DFT results

Task: estimate the DFT-PBEsol result for Au2TiZn [No. 139] (on the lattice of TiPd2Zn).
Answer: basal-plane ρe-ph at 300 K 25.47 μΩ-cm, c-axis electron-phonon resistivity at 300 K 32.78 μΩ-cm, λep 0.371 and conduction-electron mean free path at 300 K 5.055 nm

Q: What does DFT-r2SCAN give for CaNiSi3 [I4mm]?
A: The basal-plane ρe-ph at 300 K is 16.10 μΩ-cm, the c-axis electron-phonon resistivity at 300 K is 26.64 μΩ-cm, the λep is 0.409 and the conduction-electron mean free path at 300 K is 8.939 nm.

Q: What does DFT-r2SCAN give for GeHf2SiSb2 [P-4m2]?
A: The basal-plane ρe-ph at 300 K is 16.41 μΩ-cm, the c-axis electron-phonon resistivity at 300 K is 56.52 μΩ-cm, the λep is 0.366 and the conduction-electron mean free path at 300 K is 9.134 nm.

Task: estimate the DFT-r2SCAN result for As2Nb5P3 [No. 187] (remark: doubtful).
Answer: basal-plane ρe-ph at 300 K 38.05 μΩ-cm, c-axis electron-phonon resistivity at 300 K 16.97 μΩ-cm, λep 0.090 and conduction-electron mean free path at 300 K 18.78 nm

Task: estimate the DFT-r2SCAN result for N4Nb2TaZr [No. 156].
Answer: basal-plane ρe-ph at 300 K 26.72 μΩ-cm, c-axis electron-phonon resistivity at 300 K 104.2 μΩ-cm, λep 0.272 and conduction-electron mean free path at 300 K 9.142 nm

Q: What does DFT-r2SCAN give for InN2Ti4Zn [No. 187]?
A: The basal-plane ρe-ph at 300 K is 65.88 μΩ-cm, the c-axis electron-phonon resistivity at 300 K is 137.3 μΩ-cm, the λep is 0.751 and the conduction-electron mean free path at 300 K is 4.010 nm.

Task: estimate the DFT-r2SCAN result for Rh2ZnMg [P4/mmm].
Answer: basal-plane ρe-ph at 300 K 5.625 μΩ-cm, c-axis electron-phonon resistivity at 300 K 6.666 μΩ-cm, λep 0.227 and conduction-electron mean free path at 300 K 14.52 nm

Task: estimate the DFT-PBEsol result for IrRu3 [No. 194].
Answer: basal-plane ρe-ph at 300 K 7.490 μΩ-cm, c-axis electron-phonon resistivity at 300 K 5.922 μΩ-cm, λep 0.401 and conduction-electron mean free path at 300 K 8.237 nm

Q: What does DFT-r2SCAN give for IrRh2 [I4/mmm]?
A: The basal-plane ρe-ph at 300 K is 5.317 μΩ-cm, the c-axis electron-phonon resistivity at 300 K is 6.411 μΩ-cm, the λep is 0.409 and the conduction-electron mean free path at 300 K is 7.729 nm.

Q: What does DFT-r2SCAN give for Al2Pt4ScY [No. 187]?
A: The basal-plane ρe-ph at 300 K is 15.95 μΩ-cm, the c-axis electron-phonon resistivity at 300 K is 29.48 μΩ-cm, the λep is 0.328 and the conduction-electron mean free path at 300 K is 8.399 nm.

Q: What does DFT-r2SCAN give for Cu3Ir [No. 194]?
A: The basal-plane ρe-ph at 300 K is 17.78 μΩ-cm, the c-axis electron-phonon resistivity at 300 K is 19.63 μΩ-cm, the λep is 0.268 and the conduction-electron mean free path at 300 K is 5.858 nm.

Q: What does DFT-r2SCAN give for AuCu2Mg [No. 123]?
A: The basal-plane ρe-ph at 300 K is 4.242 μΩ-cm, the c-axis electron-phonon resistivity at 300 K is 4.028 μΩ-cm, the λep is 0.245 and the conduction-electron mean free path at 300 K is 19.91 nm.

Q: What does DFT-r2SCAN give for CuGaY2 [No. 123]?
A: The basal-plane ρe-ph at 300 K is 41.72 μΩ-cm, the c-axis electron-phonon resistivity at 300 K is 38.19 μΩ-cm, the λep is 0.473 and the conduction-electron mean free path at 300 K is 4.184 nm.

Task: estimate the DFT-PBEsol result for Ag2BaGa [No. 166] (remark: doubtful).
Answer: basal-plane ρe-ph at 300 K 57.73 μΩ-cm, c-axis electron-phonon resistivity at 300 K 526.4 μΩ-cm, λep 2.475 and conduction-electron mean free path at 300 K 2.130 nm

Q: What does DFT-PBEsol give for CuAl [P42/mmc]?
A: The basal-plane ρe-ph at 300 K is 7.970 μΩ-cm, the c-axis electron-phonon resistivity at 300 K is 5.085 μΩ-cm, the λep is 0.264 and the conduction-electron mean free path at 300 K is 16.75 nm.
Experimentally, CuAl (C2/m) has a resistivity of 8.7 μΩ cm (295 K).

Q: What does DFT-r2SCAN give for Al3Ni2Ru [No. 123]?
A: The basal-plane ρe-ph at 300 K is 7.756 μΩ-cm, the c-axis electron-phonon resistivity at 300 K is 13.48 μΩ-cm, the λep is 0.220 and the conduction-electron mean free path at 300 K is 17.16 nm.